First-principles data

NiAs-type MgSe in P63/mmc by PET-OMat-S (machine-learned potential) -> elastic modulus C44 24.63 GPa, Poisson's ratio (Voigt–Reuss–Hill average) 0.281, polycrystalline longitudinal elastic wave velocity v_l 4.991 km s⁻¹, transverse elastic wave velocity in the polycrystal 2.755 km s⁻¹, Θ_D (elastic) 331.4 K
InAlTe2 in Cm, #8 by SCAN -> directional harmonic mean hole mass ⟨1/m_h*⟩⁻¹ 0.530 m₀
CaCu2Sn2 in C2/m, #12 by PBEsol -> incompressibility 70 GPa
CdSr2IrO5 in Immm, #71 by PBEsol -> density of states N(E) averaged over approximately E_F ± 0.2 eV 0.349 states/eV per atom
Sr2La2NiW2O12 in R-3m, #166, at a pressure of 10 GPa by PBEsol+DMFT -> largest paramagnetic-state d-shell local moment at long times 1.795 Bohr magnetons, max. instantaneous d moment 1.859 Bohr magnetons
SrIrNi in Imma, #74 by PBEsol+DMFT -> theoretical band-gap energy 0.00 eV
Ta4Ti3W in P4/mmm by PET-OMAD-S (machine-learned potential) (remark: without LO-TO splitting) -> highest-frequency Γ mode without LO–TO splitting 219 cm⁻¹
beta-acetonitrile (C2H3N) in Cmc2_1, #36, at a pressure of 1 GPa by MN15-L -> CBM effective mass 1.04 m₀
Ca2SiTe4 in P2/m by r2SCAN -> theoretical band-gap energy 0.00 eV
Sc2OsNi in P4/mmm by BEEF-vdW (remark: doubtful) -> density of states N(E) averaged over approximately E_F ± 0.2 eV 0.386 states/eV per atom
CuCoRhF6 in P312, spins parallel by PBEsol -> largest local spin magnetic moment μ_spin 2.621 Bohr magnetons
NaHgSe in C2/m, #12, uniaxially strained by +2% along [001] by MACE-MPA-0 (machine-learned potential) (remark: doubtful: it relaxed to a cell whose proportions differ from the given one's by over 8%) -> mean atomic volume 32.6 Å³ per atom
Ag7Ga in Pmmm by PET-OMAD-S (machine-learned potential) -> formation energy -0.01 eV atom⁻¹
Al3BNP3 in Cm by HSE06 -> theoretical min. direct gap 0.986 eV, median optical excitation energy 5.826 eV
C4H12Ag2N4O8Pt in P2_1/c, #14, at a pressure of 0.5 GPa by HSE06+D3 -> a-axis length 3.601 Å, lattice constant b 8.977 Å, lattice parameter c 20.14 Å, volumetric mass density 3.405 g/cm³, average nearest-neighbor distance 1.207 Å, shortest H–neighbor distance in the first coordination shell 1.011 Å
NiAs-type NbS in P6_3/mmc, #194, at a pressure of 5 GPa by BLYP -> mean atomic volume 16.3 Å³ per atom [experiment: NbS (P63/mmc) at ambient pressure: volume = 15.42 Å³/atom (diffraction)]
ZrCoCu4 in F-43m, #216 by MACE-MPA-0 (machine-learned potential) -> lowest optical phonon frequency at Γ (imaginary shown as negative) 80.34 cm⁻¹
hcp Al, at a pressure of 5 GPa by EAM (force field) -> enthalpy difference with respect to bcc -16.31 meV per atom
SeO3 in R-3c, #167 by PET-MAD-S 1.6 (machine-learned potential) -> elastic modulus C44 208.5 GPa, Poisson's ratio (Voigt–Reuss–Hill average) 0.118, polycrystalline longitudinal elastic wave velocity v_l 7.910 km s⁻¹, transverse elastic wave velocity in the polycrystal 5.203 km s⁻¹, Θ_D (elastic) 802.6 K
CuCoSnSe4 in Imma, +1% biaxial strain in the (001) plane by HSE06 -> a-axis length 7.450 Å, lattice constant b 7.614 Å, lattice parameter c 10.43 Å, volumetric mass density 6.256 g/cm³, average nearest-neighbor distance 2.469 Å, shortest Se–neighbor distance in the first coordination shell 2.418 Å
Ta2Zn2C in R-3m by r2SCAN -> elastic modulus C33 218.7 GPa, elastic modulus C44 20.22 GPa, Poisson's ratio (Voigt–Reuss–Hill average) 0.385, polycrystalline longitudinal elastic wave velocity v_l 4.072 km s⁻¹, transverse elastic wave velocity in the polycrystal 1.760 km s⁻¹, Θ_D (elastic) 242.5 K
W2Se3Te in P-6m2, #187 by r²SCAN+rVV10 -> formation energy -0.45 eV atom⁻¹
Ca2SnN2 in C2/m, #12 by PBEsol (remark: without LO-TO splitting) -> highest-frequency Γ mode without LO–TO splitting 517 cm⁻¹
HgIn4P4Te in R3m, #160 by MACE-MPA-0 (machine-learned potential) -> lowest optical phonon frequency at Γ (imaginary shown as negative) 20.81 cm⁻¹